First-principles data

2H-silicon carbide, ε_[0001] = +0.5%, uniaxial by Vashishta (force field) => volume per atom 10.2 Å3/atom [lab value: unstrained SiC (P63mc): volume 10.34 Å³/atom (diffraction)]
Cu2Cd3P10 (R3m), +1% uniaxial strain along [1-100] by GGA-PBE => volume per atom 20.0 Å3/atom
W4S3Se5 (Cm), +3% uniaxial strain along [010] by PBE+D3(BJ) => volume per atom 19.3 Å3/atom
In3Sn (I4/mmm, no. 139) by PET-OMat-S (machine-learned potential) => volume per atom 27.7 Å3/atom
4H-zinc(II) sulfide, relaxed from P63mc by GGA-PBEsol => volume per atom 19.2 Å3/atom [lab value: volume 19.81 Å³/atom (4-layer polytype, diffraction)]
ordered AlAs0.5Sb0.5 (Cm, no. 8), ordering with Cm symmetry, 44% of pairs unlike by GGA-PBE => volume per atom 26.7 Å3/atom
BiIn3O6 (R3, no. 146) by MACE-MPA-0 (machine-learned potential) => volume per atom 14.1 Å3/atom
CoNiO2 (R-3m, no. 166), ε_[0001] = +1.5%, uniaxial by rigid-ion Morse (force field) (remark: doubtful: it relaxed to a cell whose proportions differ from the given one's by over 8%) => volume per atom 9.4 Å3/atom
KNaSe (F-43m, no. 216) by MACE-MPA-0 (machine-learned potential) => volume per atom 32.8 Å3/atom [lab value: KNaSe (Pnma): volume 28.00 Å³/atom (diffraction)]
Bi5Sb3S12 (Pm) by PET-OMAD-S (machine-learned potential) => volume per atom 23.9 Å3/atom
ordered Ta0.4Nb0.6As (C2/m, no. 12) by GGA-PBEsol => volume per atom 18.3 Å3/atom
baddeleyite-type titania (P21/c, no. 14) by r²SCAN => volume per atom 9.7 Å3/atom [lab value: volume 8.68 Å³/atom (diffraction)]
magnesia (MgO) by PET-OMAD-S+D3(BJ) (machine-learned potential) => volume per atom 9.1 Å3/atom [lab value: volume 9.33 Å³/atom (diffraction)]
ordered MnSe0.5Te0.5 (P-4m2, no. 115) by GGA-PBEsol (remark: not the ground state) => volume per atom 27.2 Å3/atom
TaNb2P3 (Immm, no. 71) by PET-MAD-S 1.6 (machine-learned potential) => volume per atom 16.5 Å3/atom
Nb2F (Fmmm, no. 69) by PET-MAD-S 1.6 (machine-learned potential) => volume per atom 15.9 Å3/atom
Hf5Ge3 (P63/mcm, no. 193) by r²SCAN => volume per atom 18.9 Å3/atom
Ni4GeSi3 (Pm) by GGA-PBEsol => volume per atom 12.3 Å3/atom
Sn4Ge3C (P-43m, no. 215), external pressure of 3 GPa by SevenNet-0 (machine-learned potential) => volume per atom 24.5 Å3/atom
TiHfGe2Si2 (C2) by SevenNet-l3i5 (machine-learned potential) => volume per atom 16.2 Å3/atom
Hf4TiTa5Si6 (P3) by PET-OMAD-S (machine-learned potential) => volume per atom 16.5 Å3/atom
NbWTi2O8 (P2/m, no. 10), biaxial ε∥ = -2%, (010) plane by GGA-PBEsol => volume per atom 10.6 Å3/atom
ordered Hf0.5Ti0.5N (P4/mmm, no. 123) by PW91 => volume per atom 10.8 Å3/atom
ordered W0.25Mo0.75S2 (Imm2, no. 44), biaxial ε∥ = -1.5%, (010) plane by PBE+D3(BJ) => volume per atom 16.9 Å3/atom
ScAl2N3 (Cm, no. 8) by GGA-PBE => volume per atom 11.8 Å3/atom
CrVO4-type iron(III) phosphate by SevenNet-0 (machine-learned potential) (remark: not the ground state) => volume per atom 11.2 Å3/atom [lab value: FePO4 (P3121): volume 13.62 Å³/atom (173 K, diffraction)]
B2 NiAl (Pm-3m) by DFT-LDA => volume per atom 11.2 Å3/atom [lab value: volume 11.96 Å³/atom (diffraction)]
CuGe2N3 (Cmc21, no. 36), biaxial ε∥ = -0.8%, (001) plane by GGA-PBE => volume per atom 11.5 Å3/atom
Ge3Si11 (R3m, no. 160), ε_[0001] = +0.5%, uniaxial by revTPSS => volume per atom 20.8 Å3/atom
Ca2YNbO6 (Cc, no. 9) by GGA-PBE => volume per atom 15.3 Å3/atom
ordered Hf0.25Zr0.75O2 (P-4m2, no. 115), biaxial ε∥ = -1.5%, (001) plane by SevenNet-0 (machine-learned potential) => volume per atom 11.4 Å3/atom
ordered Mg0.25Zn0.75S0.5Se0.5 (P3m1, no. 156) by r²SCAN => volume per atom 21.9 Å3/atom